First-principles data

We ran DFT (PBE) on tetragonal GaBiO₂Te (space group I4mm) and found that its V/N is 18.1 Å³ per atom. In the lab, Mg0.5Zn0.5O (alloy, P63mc) shows a band gap of 4.5 eV (film). When tetragonal ordered Mg₀.₅Zn₀.₅O (space group P4/mmm) (+2% uniaxial deformation along [100]) is calculated with GW (G₀W₀@PBE), the computed minimum direct band gap is 4.768 eV. When orthorhombic Ba₄Ti₃O₁₀ (space group Cmce) is calculated with DFT (PBEsol), the V/N is 13.7 Å³ per atom. When BaZrO2F2 (space group R3m) is calculated with SevenNet-0 (machine-learned potential), the c44 is 54.84 GPa. When monoclinic Ta₂W₃N₅ (space group Cm) is calculated with MACE-MPA-0 (machine-learned potential), the V/N is 10.3 Å³ per atom. As measured, SiC (R3m) has a volume of 10.33 Å³/atom (diffraction). When 4H-SiC is calculated with DFT (PBE), the V/N is 10.5 Å³ per atom. When orthorhombic CaZn₂S₂Te (space group Imm2) is calculated with MACE-MPA-0 (machine-learned potential), the V/N is 26.8 Å³ per atom. We ran CHGNet 0.3.0 (machine-learned potential) on trigonal ordered Cd₀.₅Zn₀.₅Se (space group P3m1) and found that its energy difference ΔE with respect to the R3m phase is 0.60 meV atom⁻¹. When cubic perovskite BaMoO₃ (space group Pm3̄m) is calculated with WC, the lowest optical phonon frequency at Γ (imaginary shown as negative) is 147.5 cm-1. When a sheet of TiSnSe2Te2 is calculated with DFT (PBE) (remark: doubtful), the work function φ is 4.96 eV. We ran GFN1-xTB (tight binding) on triclinic GeSnSi₄N₈ (space group P1) (-2.4% uniaxial deformation along [100]) and found that its strain energy Es is 4.684 meV atom⁻¹ and its axial stress under uniaxial loading (tensile positive) is -5.598 GPa. We ran DFT (r2SCAN) on trigonal Sn₃SeTe₂ (space group P3̄m1) (at the lattice parameters of Ge₃SeTe₂) and found that its avg. NN distance rNN is 2.903 angstrom and its ⟨dNN⟩ (Sn site, 6-fold coordination) is 2.927 angstrom. We ran DFT (PBEsol) on Ba2CuTeO6 (space group I4/mmm) (+1% biaxial strain in the (110) plane) and found that its net spin moment is 0.09 Bohr magnetons per atom. We ran DFT (PBE) on rhombohedral Ni₄AgCuSn₂ (space group R3̄m) (-0.8% (0001) biaxial strain) and found that its V/N is 14.0 Å³ per atom. When Ta2Mo2S5Te3 (space group Cm) is calculated with PBE+D3(BJ), the enthalpy of formation is -0.77 eV/atom. We ran DFT (PBE) on Hf3InN4 (space group Pm-3m) and found that its V/N is 12.2 Å³ per atom. We ran MACE-MPA-0 (machine-learned potential) on SnGe3Si8 (space group P3m1) (+1.2% biaxial strain in the (0001) plane) and found that its V/N is 22.7 Å³ per atom. When trigonal Al₂NP (space group P3m1) (at 10 GPa) is calculated with DFT (PBE), the relative volume variation is -7.461 %. We ran PET-MAD-S 1.6 (machine-learned potential) on monoclinic LiAgF₄ (space group P2₁/c) (at 5 GPa) and found that its V/N is 11.4 Å³ per atom. We ran DFT (r2SCAN) on Al2InGa3N3As3 (space group P31m) and found that its V/N is 17.0 Å³ per atom. When rhombohedral ordered Ga₀.₅Al₀.₅P (space group R3m) (+1% (112̄0) biaxial strain) is calculated with MACE-MPA-0 (machine-learned potential), the strain energy Es is 2.180 meV atom⁻¹ and the average of the two in-plane principal stresses (tension taken as positive) is 1.672 GPa. When rhombohedral CuAlTi₂O₆ (space group R3) (-0.75% (0001) biaxial strain) is calculated with DFT (PBEsol) (remark: doubtful: two programs disagree under PBEsol), the hole conductivity effective mass (directional harmonic mean) is 3.994 m₀. When rhombohedral ordered Ba₀.₅Ca₀.₅F₂ (space group R3̄m) is calculated with DFT (PBEsol), the V/N is 16.4 Å³ per atom. When Pb2HgS2Se (space group P3m1) is calculated with DFT (PBE) (remark: doubtful: the gap is so narrow that the bands may be inverted), the CBM effective mass is 0.21 m₀. When a sheet of BiSb3Se6 is calculated with DFT (PBE), the avg. NN distance rNN is 2.821 angstrom, the thickness d from the bottommost to the topmost atom is 6.968 angstrom, the unit-cell parameter a is 4.090 angstrom, the lattice constant b is 7.115 angstrom and the avg. 1NN shell distance (Se site) is 2.939 angstrom. We ran DFT (PBEsol) on monoclinic Y₂GeSiO₇ (space group Cm) and found that its hole conductivity effective mass (directional harmonic mean) is 2.916 m₀, its Voigt–Reuss–Hill shear modulus is 51.80 GPa and its aggregate Young's modulus Y (VRH) is 137.6 GPa. When trigonal YTiZr₂ (space group P3m1) (-0.5% (0001) biaxial strain) is calculated with PET-OMAD-S (machine-learned potential), the strain energy Es is 0.503 meV atom⁻¹ and the average of the two in-plane principal stresses (tension taken as positive) is -0.718 GPa. We ran PET-OMAD-S (machine-learned potential) on trigonal SnSi₂C₃ (space group P3m1) (ε_biax = -3% in the (0001) plane, all other strains zero) and found that its strain energy Es is 31.69 meV atom⁻¹ and its average of the two in-plane principal stresses (tension taken as positive) is -14.41 GPa. When tetragonal MgCdCu₂O₄ (space group P4mm) (at 2.5 GPa) is calculated with rev-vdW-DF2, the mean density of states in a window of roughly ±0.2 eV centred on EF is 0.288 states/eV per atom. We ran DFT (PBEsol) on trigonal TiTaAlC (space group P3̄m1) (-3% (0001) biaxial strain) and found that its mean density of states in a window of roughly ±0.2 eV centred on EF is 0.287 states/eV per atom, its strain energy Es is 33.60 meV atom⁻¹ and its average of the two in-plane principal stresses (tension taken as positive) is -12.95 GPa. We ran PET-MAD-S 1.6 (machine-learned potential) on a two-dimensional crystal of TaSe₂ (+1% in-plane uniaxial strain perpendicular to the shortest lattice vector) (remark: without LO-TO splitting) and found that its highest optical phonon frequency at Γ is 262 cm-1. When Ba2OTe (P4/nmm) at ambient pressure is measured, the volume is 31.49 Å³/atom (200 K, diffraction). When trigonal Ba₂OTe (space group P3m1) (at 3 GPa) is calculated with DFT (PBE), the V/N is 36.3 Å³ per atom.